Calculated properties

| Compound | Space group | Case | Theory | Remark | Result | measured |
|---|---|---|---|---|---|---|
| NiPd2Si4 | C2/m | - | PBEsol | doubtful: it relaxed to a cell whose proportions differ from the given one's by over 8% | formation energy -0.40 eV atom⁻¹ | - |
| Al5Pt2Ir3 | P4/mmm | +2% (001) biaxial strain | HSE06 | - | electronic DOS in a window of about ±0.2 eV centered on the Fermi energy 0.157 states/eV per atom | - |
| FeLa2MgO6 | R-3 | - | r2SCAN | - | largest atomic spin magnetic moment 1.811 μ_B | - |
| Ni2GeSi | P4/nmm | -3% biaxial strain in the (001) plane | PET-OMat-S (machine-learned potential) | - | average volume per atom 12.0 Å³/atom | - |
| Y4S3O4 | Amm2 | pressurized to 1.5 GPa | SCAN | - | m_e* 0.39 m0 | - |
| Rb2ZnSnTe4 | I-42m | -1% uniaxial strain along [001] | PBEsol | - | m_e* 0.29 m0 | - |
| Al5Ni4Ti | P4/mmm | +2% (001) biaxial strain | HSE06 | - | calculated bandgap energy 0.00 eV | - |
| α-cristobalite silica | P41212 | - | BEEF-vdW | - | lowest zone-center optical phonon frequency (negative if imaginary) 56.59 cm-1 | - |
| Cu2MnSiS3Se | Cm | at 5 GPa | rSCAN | - | net spin moment 0.62 μB per atom | - |
| LiAgIn2Se4 | I-4 | +1% biaxial strain in the (100) plane | r2SCAN | - | calculated direct gap E_g,dir 1.241 eV | - |
| HfHgN2 | P3m1 | - | PET-OMAD-S+D3(BJ) (machine-learned potential) | - | formation energy -0.71 eV atom⁻¹ | - |
| Zn4IrMn | C2/m | under uniaxial strain of +0.5% in the [100] direction | PBEsol | - | electronic DOS in a window of about ±0.4 eV centered on the Fermi energy 0.356 states/eV per atom; largest atomic spin magnetic moment 3.509 μ_B; energy relative to the unstrained structure 0.187 meV/atom; uniaxial stress (tension positive) 0.904 GPa | - |
| KMnCl3 | Pm-3m | -3% biaxial strain in the (111) plane, other dimensions held | HSE06 | - | calculated bandgap energy 5.55 eV | - |
| Ni2TaB4 | Immm | pressurized to 3 GPa | PBEsol | - | electronic DOS in a window of about ±0.2 eV centered on the Fermi energy 0.388 states/eV per atom | - |
| MgB2Se4 | I4/m | using the MgB2S4 cell parameters | SevenNet-l3i5 (machine-learned potential) | - | Hill shear modulus 22.96 GPa; isotropic Young's modulus in the Voigt–Reuss–Hill (VRH) scheme 62.15 GPa; elastic modulus C11 79.26 GPa; elastic modulus C12 56.28 GPa; elastic modulus C13 59.64 GPa; elastic modulus C33 156.9 GPa | - |
| TaCu | Pm-3m | - | AM05 | - | electronic DOS in a window of about ±0.2 eV centered on the Fermi energy 0.477 states/eV per atom; mean magnitude of the group velocity on the Fermi surface 3.371 10⁵ m/s | - |
| delafossite silver aluminate | R-3m | under uniaxial strain of -1.5% in the [11-20] direction | WC | doubtful | harmonic average of the effective mass of holes over crystal directions 1.141 m0 | - |
| Be2Zn3Se3Te2 | Cm | - | PET-OMAD-S+D3(BJ) (machine-learned potential) | - | bulk modulus 65 GPa | - |
| NbSb6O12 | R-3 | - | SevenNet-l3i5 (machine-learned potential) | without LO-TO splitting | highest optical phonon frequency at Γ 829 cm-1 | - |
| RhNiHf2 | P4/mmm | - | PET-OMat-S (machine-learned potential) | - | formation energy -0.63 eV atom⁻¹ | - |
| palmierite-type Ba3Nb2O8 | R-3m | +1% biaxial strain in the (0001) plane | r2SCAN | - | m_e* 0.45 m0 | - |
| AlPd2Sr2 | Fdd2 | +1% (001) biaxial strain | r2SCAN | - | average volume per atom 25.0 Å³/atom | unstrained AlPd2Sr2 (Fdd2): volume 24.52 Å³/atom (293 K, diffraction) |
| AlNb2N | P63/mmc | ε_biax = +2.4% in the (10-10) plane, all other strains zero | r2SCAN | - | calculated bandgap energy 0.00 eV | - |
| Co2Nb2SiGe | P-4m2 | under uniaxial strain of -1.2% in the [001] direction | MS-PBEl | - | m_e* 0.23 m0 | - |
| 1T-VTe2 | P-3m1 | +0.5% uniaxial strain along [0001] | PBEsol+DMFT | - | largest local d moment surviving at long times in the paramagnet 0.948 μ_B; instantaneous d-shell moment (maximum over sites) 2.123 μ_B; m*/m_band 1.912 | - |
| Rh3HfZr2 | Immm | - | PET-OMat-S (machine-learned potential) | - | bulk modulus 166 GPa | - |
| SrCaP4 | C2 | - | vdW-DF3-opt1 | - | average volume per atom 21.5 Å³/atom | - |
| NiFe3S6 | R-3 | - | PBEsol+DMFT | - | largest local d moment surviving at long times in the paramagnet 2.120 μ_B; instantaneous d-shell moment (maximum over sites) 2.522 μ_B | - |
| LiYbMn2P2 | P-3m1 | - | LDA | not the ground state; doubtful | average volume per atom 12.8 Å³/atom | - |
| Pd4Nb3Si4 | Immm | - | r²SCAN+SOC | - | electronic DOS in a window of about ±0.4 eV centered on the Fermi energy 0.533 states/eV per atom | - |
| Sr2ZrO2S2 | I4/mmm | - | HSE06 | - | onset of the high-absorption region (α ≥ 10/μm) 4.094 eV; R at 589 nm 14.61 %; index of refraction at 589 nm 2.237; Im(ñ) at 589 nm 0.000; index of refraction at 193 nm 2.584; Im(ñ) at 193 nm 0.789 | - |
| CdRuBa2N | P4/mmm | using the Ba2RuZnN cell parameters | HSE06 | - | calculated bandgap energy 0.00 eV | - |